Calculated properties

crystal	symmetry	case	theory	remark	result	observed
tetragonal MoWIr4Al2 intermetallic	P4/mmm	-	PET-MAD-S 1.6 (machine-learned potential)	-	volume per atom 14 Å3/atom	-
Au5Ag6Zn	Immm	(001) surface, 12.0 Å film	PBEsol	-	DOS within ~0.2 eV of EF 0.261 states/eV per atom	-
CdHg2Te3	Pm	Au substituting for Cd (site 1 of 2), 1 in 4	optB88-vdW	doubtful: it includes the strain energy of another functional's geometry	substitution energy 1.2 eV	-
orthorhombic SrCaMgPAs	Cmc21	silicon substituting for phosphorus, sublattice concentration 1/6	HSE06	-	calculated largest spacing between adjacent energy levels near the Fermi level 0.898 eV; calculated HOMO-LUMO energy gap ΔEHL 0.519 eV; net spin magnetisation per cell 1 Bohr magnetons; largest on-site spin moment 0.328 Bohr magnetons	-
NbMo2Se4Te2	-	neutral vacant molybdenum site (next to 6 Se) in a sheet, 27-atom cell, chemical potentials of the pure elements	HSE06	doubtful: it includes the strain energy of another functional's geometry	energy of formation 5.2 eV	-
hexagonal scandium iron silicide (Sc2Fe3Si)	P63/mmc	-	r2SCAN	doubtful	volume per atom 15 Å3/atom	-
Hf3Sb	I-4	(110) surface, 15.7 Å film	r2SCAN	-	E_surf 1.5 J/m²	-
Au3Ag3Ga	P63/m	-	LDA	-	DOS within ~0.4 eV of EF 0.285 states/eV per atom	-
tetragonal Mg4Ag3Ga intermetallic	P4/mmm	zinc substituting for silver (site 2 of 2), sublattice concentration 1/12	r2SCAN	doubtful	substitution energy 0.4 eV	-
monoclinic indium gallium nitride (InGaN2)	Cc	cadmium substituting for indium (site 1 of 2), sublattice concentration 1/12	HSE06	doubtful	net spin magnetisation per cell 1 Bohr magnetons	-
monoclinic Co7Ni2AgCu2 intermetallic	Cm	neutral silver-on-nickel antisite defect (next to 1 Ag, 7 Co, 3 Cu and 1 Ni), 36-atom host supercell	PBEsol	-	average nearest-neighbor outward relaxation at the defect site 0.076 Å; largest atomic shift in the host crystal 0.150 Å	-
trigonal Al6P2As3Sb	P3m1	neutral phosphorus-on-antimony antisite defect, 48-atom cell, chemical potentials of the pure elements	AM05	doubtful: it includes the strain energy of another functional's geometry	energy of formation -1.2 eV	-
trigonal TiSn3S6Se2	P-3m1	neutral titanium self-interstitial, 36-atom cell, chemical potentials of the pure elements	optB88-vdW	doubtful: it includes the strain energy of another functional's geometry	energy of formation -2.0 eV	-
orthorhombic LaRu2GeN(100)	Cmcm	3.9 Å thick	HSE06	-	DOS within ~0.2 eV of EF 0.402 states/eV per atom	-
tetragonal Ca2PdIn intermetallic	P4/mmm	(110)-oriented surface, 5.0 Å thick	r2SCAN	-	DOS within ~0.2 eV of EF 0.420 states/eV per atom	-
niobium germanide (NbGe)	-	film with its surfaces parallel to the (001) planes, ~10 Å thick, outermost Nb replaced by Ti	PBEsol	-	average nearest-neighbour interatomic distance 2.625 Å; separation of the outermost nuclei along the surface normal 8.328 Å; distance from a substituted site to the nearest host atom in the film 2.588 Å	-
rhombohedral cadmium mercury zinc sulfide (CdHg2Zn2S5)	R3m	-	PET-OMat-S (machine-learned potential)	without LO-TO splitting	highest optical phonon frequency at Γ 316 cm⁻¹	-
tetragonal barium platinum zinc silicide (Ba2Pt3ZnSi4)	P-4m2	neutral silicon self-interstitial, 30-atom host supercell	r2SCAN	-	largest atomic shift in the host crystal 0.825 Å	-
CaIrO3-type magnesium metasilicate	-	carbon substituting for oxygen (site 2 of 2), sublattice concentration 1/36	HSE06	doubtful: this method may have relaxed the cell to another structure than the given one	calculated largest spacing between adjacent energy levels near the Fermi level 4.641 eV; calculated HOMO-LUMO energy gap ΔEHL 4.641 eV	undoped MgSiO3 (enstatite, Pbca): band gap = 8.8 eV (300 K, normal-incidence specular reflectance)
hexagonal Ti4AuAsN2(11-20)	P-6m2	4.6 Å thick	r2SCAN	-	work function Φ 3.8 eV	-
In2GaAl2B3P8	P222	-	r2SCAN	-	density ρ 3.665 g/cm^3; average nearest-neighbour interatomic distance 2.165 Å; lattice constant a 5.144 Å; length of lattice vector b 5.170 Å; lattice parameter c 10.79 Å; mean separation ⟨d⟩ between gallium and its 4 closest neighbors 2.355 Å	-
orthorhombic cadmium mercury oxide (Cd2HgO3)	Imm2	(010)-oriented surface, 10.8 Å thick	r2SCAN	-	conduction band minimum below the vacuum level 5.5 eV	-
Li4Ge2S5O	Cm	-	SG4	doubtful: it includes the strain energy of another functional's geometry	enthalpy of mixing ΔH_mix from the Imm2 end members Li2GeO3 and Li2GeS3 76.23 meV/atom	-
orthorhombic dichlorodioxomolybdenum(VI)	Pmc21	2D slab, 2-layer stack	rVV10	-	cleavage energy Ecl 0.1 J/m²	-
Sc5Ge3	P63/mcm	W substituting for Sc (8-fold site), 1 in 20	PET-OMat-S (machine-learned potential)	-	substitution energy 1.9 eV	-
monoclinic CaAg3Ga3 intermetallic	P21/m	(010)-oriented surface, 8.7 Å thick	PBEsol	-	work function Φ 3.9 eV	-
triclinic calcium manganese diphosphate	P-1	chlorine substituting for oxygen (site 7 of 7), sublattice concentration 1/28	HISS	doubtful	calculated largest spacing between adjacent energy levels near the Fermi level 3.339 eV	-
orthorhombic Na3BaCa2Sb2Bi	Amm2	-	PBEsol	-	volume per atom 31 Å3/atom	-
Ti3Fe4Ga	P4/mmm	(110) surface, 6.2 Å film	PBEsol	-	work function Φ 4.6 eV	-
orthorhombic lanthanum vanadium trioxide	-	bromine substituting for oxygen (5-fold site), sublattice concentration 1/24	HISS	not the ground state	net spin magnetisation per cell 17 Bohr magnetons; largest on-site spin moment 2.153 Bohr magnetons	-
orthorhombic PtAu4Ag intermetallic	Cmmm	neutral platinum-on-silver antisite defect, 36-atom host supercell	HSE06	-	DOS within ~0.4 eV of EF 0.244 states/eV per atom	-
Sn5S6Se4	P3m1	neutral S-on-Se antisite (site 2 of 4), 45-atom cell	HSE06+D3(BJ)	-	calculated largest spacing between adjacent energy levels near the Fermi level 1.360 eV; calculated HOMO-LUMO energy gap ΔEHL 1.360 eV	undoped SnS1.2Se0.8 (alloy, P-3m1): optical gap = 1.71 eV (300 K, piezoreflectance)